Computed values

When YAuZn2Ge in I4mm is calculated with PET-OMat-S (machine-learned potential), the atomic volume is 19 A^3/atom. When Zn₄CdSe₃Te₂ in Cm, monoclinic (biaxially strained by -0.8% in the (001) plane) is calculated with DFT-PBEsol, the atomic volume is 25 A^3/atom. We ran DFT (r2SCAN) on V3Mo3Si2 in R32 (+5.4% shear strain between [1-100] and [0001]) and found that its DOS within ~0.2 eV of EF is 0.385 states/eV per atom, its ΔE vs. the undeformed cell is 17.97 meV/atom and its stress in shear is 7.882 GPa. We ran r²SCAN+rVV10 on Pt₂MoSe₅Te in P3m1, trigonal and found that its enthalpy of formation is -0.4 eV atom⁻¹. When MnBa₂TeO₆ in P4/mmm, tetragonal is calculated with DFT (r2SCAN), the atomic volume is 14 A^3/atom. Experiment gives MnBa2TeO6 (Fm-3m) a volume of 13.91 Å³/atom (diffraction). When GaAs₃Sb₄Se₄Te₈ in Pm, monoclinic is calculated with PET-OMAD-S+D3(BJ) (machine-learned potential), the enthalpy of formation is -0.1 eV atom⁻¹. When NpBr₄ in I4₁/amd, tetragonal is calculated with SevenNet-0 (machine-learned potential), the polycrystalline shear modulus in the Voigt-Reuss-Hill approximation is 8.34 GPa, the E_VRH is 21.89 GPa, the elastic tensor component C11 is 57.15 GPa, the elastic tensor component C12 is 7.72 GPa, the elastic tensor component C13 is 10.34 GPa and the elastic tensor component C33 is 20.96 GPa. When Cd3AlGa2Bi3Te3 in Cm (Cm order with 67% unlike pairs) is calculated with r²SCAN+D4, the theoretical E_gap is 0.0 eV.